rhombohedral ordered Na0.5Li0.5Ta0.5Nb0.5O3 (#146) was studied in HSEsol, where its calculated maximum bandgap in the neighbourhood of the Fermi energy equals 4.662 eV and its calculated HOMO-LUMO gap equals 4.662 eV.
Experimentally, SiSSe (phase not stated) has a density of 2.63 g/cm³ (orthorhombic, shock-synthesised). trigonal SiSSe (#156) was studied in PBE+D3(BJ), where its length of lattice vector a equals 3.372 Å, its c lattice constant equals 5.877 Å, its crystal density equals 3.993 g cm⁻³, its mean NN distance equals 2.372 Å and its average interlayer distance d equals 5.877 Å.
In the lab, HfC (Fm-3m) shows a Poisson's ratio of 0.18 (298 K) and a Debye temperature of 549 K (calorimetric, per gram-atom of alloy, low-temperature heat capacity). rock salt HfC was studied in DFT-LDA, where its polycrystalline Poisson's ratio ν (Hill average) equals 0.206, its speed of sound (longitudinal, polycrystalline) equals 6.340 km/s, its polycrystalline transverse sound velocity equals 3.859 km/s and its Θ_D (elastic) equals 554.4 K.
Within DFT (PBEsol), the (110) surface plane of tetragonal RuCoAl2 (#123) (6.2 Å film) is found to have a work function φ of 4.89 eV.
In the lab, bulk Rb2SnCl6 (Fm-3m) shows an optical gap of 4.42 eV (powder, diffuse reflectance). Within DFT (PBE), the (111) surface plane of vacancy-ordered double perovskite Rb2SnCl6 (17.5 Å film) is found to have a calculated E_g of 2.62 eV.
A (11-20)-oriented slab of Bi (about 9 Å thick, with Ge for the outermost Bi) was studied in DFT (PBE), where its work function φ equals 4.33 eV.
Measurements on the (110) surface of ZnTe (F-43m) find an ionisation energy of 5.76 eV ((110) face). Within r2SCAN+D4, the (110) surface plane of cubic ZnTe (#216) (8.7 Å film) is found to have an ionization potential (IP) of 5.43 eV.
In experiments on undoped SiO2 (P42/mnm), the optical gap is 8.75 eV (single crystal, 290 K, optical absorption threshold). Within DFT (PBE), N substituting for O in stishovite (SiO2) (#136) (1 in 16) is found to have a calculated maximum bandgap in the neighbourhood of the Fermi energy of 4.119 eV and a calculated HOMO-LUMO gap of 0.754 eV.
Within DFT (PBE), tetragonal TaVC2 (#123) is found to have a DOS within ~0.2 eV of E_F of 0.512 states/eV per atom and an average band velocity magnitude at E_F of 5.136 10⁵ m/s.
The (10-10) surface plane of alpha-GaF3 (5.7 Å film) was studied in DFT (PBEsol), where its CBM depth below vacuum equals 6.06 eV.
The (11-20) surface plane of rhombohedral Ga2CO (#160) (6.6 Å film) was studied in DFT (PBEsol), where its surface energy equals 1.28 J m⁻².
In experiments on BAs (F-43m), the band gap is 1.82 eV (cubic (zinc blende), single crystal, 300 K, UV-visible absorption). c-BAs was studied in GFN1-xTB (tight binding), where its calculated maximum bandgap in the neighbourhood of the Fermi energy equals 1.251 eV and its calculated HOMO-LUMO gap equals 1.251 eV.
Within DFT (PBE), a neutral N vacancy in rock-salt ZrN (Fm-3m) (32-atom cell) is found to have a DOS within ~0.4 eV of E_F of 0.363 states/eV per atom.
Within DFT-LDA, trigonal Ti3MoSe4Te4 (#156) is found to have a DOS within ~0.4 eV of E_F of 0.604 states/eV per atom.
Within DFT (PBE), the neutral H interstitial in trigonal ordered WS1.5Se0.5 (#156) (24-atom cell, from the pure elements) (remark: doubtful: it includes the strain energy of another functional's geometry) is found to have a formation energy E_f of 1.77 eV.
Within DFT (r2SCAN), the (11-20) surface plane of wurtzite CdS (8.3 Å film) (remark: doubtful: it includes the strain energy of another functional's geometry) is found to have a surface energy of 0.42 J m⁻².
Within DFT (PBEsol), monoclinic ordered In0.5Ga0.5ScO3 (#8) is found to have a volume of 11.8 Å³/atom.
Within DFT (r2SCAN), orthorhombic Ag2CuAl2 (#71) is found to have a DOS within ~0.2 eV of E_F of 0.285 states/eV per atom.
Within MACE-MPA-0 (machine-learned potential), Mg substituting for Y in orthorhombic YScIn2N4 (#47) (1 in 4) is found to have a substitution energy of 2.07 eV.
Within WC, trigonal Ba3SrNb2O9 (#164) is found to have a calculated maximum bandgap in the neighbourhood of the Fermi energy of 2.986 eV and a calculated HOMO-LUMO gap of 2.986 eV.
Within DFT (PBEsol), hexagonal CoCu (#187) is found to have a net magnetic moment μ of 0.78 μB/atom.
monoclinic Pb4HfSnSb2O13 (#8) was studied in SevenNet-l3i5 (machine-learned potential), where its compression modulus equals 127 GPa.
A neutral Al antisite on the Ga site in trigonal GaAl5N6 (#156) (48-atom cell) was studied in DFT (PBEsol), where its mean outward displacement of first-shell atoms from the defect site equals -0.044 Å and its largest displacement magnitude among host-lattice atoms equals 0.051 Å.
Within DFT (PBE), the (001) surface of TaW2 (Fmmm) (13.5 Å film) is found to have a DOS within ~0.2 eV of E_F of 0.604 states/eV per atom.